Calculated properties

In experiments on unstrained SiO2 (P6222), the volume is 13.23 Å³/atom (diffraction). When SiO2 (silica) (space group P6222, no. 180) (+2.4% [0001] uniaxial strain) is calculated with PBEsol, the volume per atom is 13.9 Å³/atom.